First-principles data

Au₂Ga₄Sc₃ (C2/m, No. 12), (001) surface, 21.9-Å-thick slab / HSE12s (remark: doubtful: it includes the strain energy of another functional's geometry) / surface energy: 1.14 J/m^2
Pd₄Te (P-42₁c, No. 114), (001) surface, 5.7-Å-thick slab / PBEsol / mean density of states in a window of roughly ±0.2 eV centred on E_F: 0.860 states/eV per atom
Sc4InAlN6 (P2/m), Ga substituting for Al, 1 in 4 / HSE06 (remark: doubtful: it includes the strain energy of another functional's geometry) / energy of substitution: 2.08 eV
BaFeO₅Sr₂, film, in (010) orientation,, ~12 Å thick, indexed on the ordered crystal's axes / HSE12 / theoretical E_g: 0.00 eV
GePt₁₂Si₃ (P-42m, No. 111) / PET-OMat-S (machine-learned potential) / formation energy: -0.43 eV per atom
Al₂GaN₂P (P3m1, No. 156) / PBEsol / mean density of states in a window of roughly ±0.4 eV centred on E_F: 0.105 states/eV per atom
9R-BaO₃Ru, rubidium replacing barium (RbBa) (site 1 of 2), with 11.1% rubidium / PBEsol / mean density of states in a window of roughly ±0.4 eV centred on E_F: 0.587 states/eV per atom
Hf₂S₃Se (Pm, No. 6), neutral selenium self-interstitial (Seᵢ), 24 atoms per supercell / TASK / theoretical width of the largest electronic gap close to E_F: 1.484 eV / theoretical E_gap (HOMO-LUMO): 1.484 eV
Nb₃Ti₄ (I4/mmm, No. 139), (110) surface, 6.9-Å-thick slab / HISS / mean density of states in a window of roughly ±0.2 eV centred on E_F: 1.088 states/eV per atom
monoclinic Ga₂S₃ (Cc, No. 9), antimony replacing sulfur (SbS) (site 1 of 3), 1-in-24 replacement / PET-OMat-S+D3(BJ) (machine-learned potential) / energy of substitution: 2.49 eV
GeSr₂Te₄ (Ama2, No. 40), phosphorus replacing tellurium (PTe) (site 3 of 3), 1-in-16 replacement / HSE06 / theoretical width of the largest electronic gap close to E_F: 0.781 eV / theoretical E_gap (HOMO-LUMO): 0.000 eV
FeMnSnTa (F-43m, No. 216), (110) surface, 12.9-Å-thick slab / PET-OMat-S (machine-learned potential) / surface energy: 1.82 J/m^2
C₂CoLa (Cc, No. 9) / r2SCAN+rVV10 / formation energy: -0.37 eV per atom
Au₈Ga₂Mg (C2/m, No. 12), (100) surface, 14.2-Å-thick slab / r²SCAN / workfunction: 4.59 eV
AlB2-type B₂V, cobalt replacing vanadium (Co_V), with 25% cobalt / r²SCAN / lattice parameter along the a axis: 2.984 Å / unit-cell parameter c: 3.019 Å / ⟨d⟩ from the doped site to its 12 NNs: 2.312 Å / ΔV_atom/V_atom: 0.036 %
pyrite-type FeTe₂, (001) surface, 6.2-Å-thick slab / HISS (remark: doubtful: this k-mesh is coarse for a metal) / ionization energy: 6.04 eV
CsHPtF6 (C2), neutral F vacancy (site 3 of 3), 36-atom cell / r2SCAN+rVV10 / total spin moment m_s of the cell: 1 Bohr magnetons / largest on-site spin moment: 0.567 Bohr magnetons
Cd₂InO₈Sc₃ (Cm, No. 8), neutral vacant oxygen site (VO) (site 8 of 8), 28-atom simulation cell, with respect to the elemental phases / LDA (remark: doubtful: it includes the strain energy of another functional's geometry) / E_form: 3.27 eV
Ag₂CaZn₂ (I4/mmm, No. 139), indium replacing silver (InAg), 1-in-10 replacement / LDA / mean density of states in a window of roughly ±0.4 eV centred on E_F: 0.443 states/eV per atom
fluorite-type Al₂Pt (Fm-3m, No. 225), cobalt replacing aluminum (CoAl), 1-in-16 replacement / optPBE-vdW / mean density of states in a window of roughly ±0.4 eV centred on E_F: 0.475 states/eV per atom / spin polarization around the Fermi energy: -13.49 % / total spin moment m_s of the cell: 0.762 Bohr magnetons / largest on-site spin moment: 0.981 Bohr magnetons
HP-Bi2O3 (P31c), Ge substituting for Bi (3-fold site), 1 in 16 / PBEsol / total spin moment m_s of the cell: 1 Bohr magnetons / largest on-site spin moment: 0.133 Bohr magnetons
HfSi2 (P6222), (0001) surface, 11.3 Å film / HSE06 / workfunction: 3.49 eV; vs measured: HfSi2 (Cmcm): work function = 4.51 eV (298 K)
MgNY₃ (Pm-3m, No. 221), neutral magnesium antisite on the yttrium site (MgY), 40 atoms per supercell / PBEsol / mean density of states in a window of roughly ±0.4 eV centred on E_F: 0.843 states/eV per atom
orthorhombic CuGeO₃ / revPBE0 (remark: not the ground state) / theoretical width of the largest electronic gap close to E_F: 4.156 eV / theoretical E_gap (HOMO-LUMO): 4.156 eV / largest on-site spin moment: 0.779 Bohr magnetons; vs measured: optical gap = 3.5 eV (roughly, at an unstated temperature, from the absorption edge)
PdTa₄ (Fmmm, No. 69), (001) surface, 11.1-Å-thick slab / rev-vdW-DF2 (remark: doubtful: it includes the strain energy of another functional's geometry) / surface energy: 2.66 J/m^2
Mg₂S₃Te₂Zn₃ (R3m, No. 160), (11-20) surface, 6.1-Å-thick slab / WC (remark: doubtful: it includes the strain energy of another functional's geometry) / surface energy: 0.48 J/m^2
In₂Mg₃Pt₃ (P6₃/mcm, No. 193), neutral interstitial neon atom (Neᵢ), 32 atoms per supercell / r²SCAN / mean density of states in a window of roughly ±0.4 eV centred on E_F: 0.320 states/eV per atom
PtRu (P4/nmm, No. 129) / PBEsol / mean density of states in a window of roughly ±0.4 eV centred on E_F: 0.902 states/eV per atom
Mg₆NSi₂ (Fm-3m, No. 225), tin replacing magnesium (SnMg), 1-in-48 replacement / LDA (remark: doubtful: it includes the strain energy of another functional's geometry) / energy of substitution: 0.87 eV
CsSbSn (C2/m, No. 12) / HSEsol / mean density of states in a window of roughly ±0.4 eV centred on E_F: 0.105 states/eV per atom
AlInP₂ (Cm, No. 8) / r²SCAN / theoretical E_g: 1.85 eV; vs measured: Al0.5In0.5P (alloy, F-43m): smallest direct gap = 2.61 eV (film, 6e+17 carriers per cm³, p-type cladding layer in laser structure, photoreflectance)
Y3PdNiCuAl3 (P3), neutral Pd-on-Al antisite, 27-atom cell / HSE12 / mean density of states in a window of roughly ±0.4 eV centred on E_F: 0.488 states/eV per atom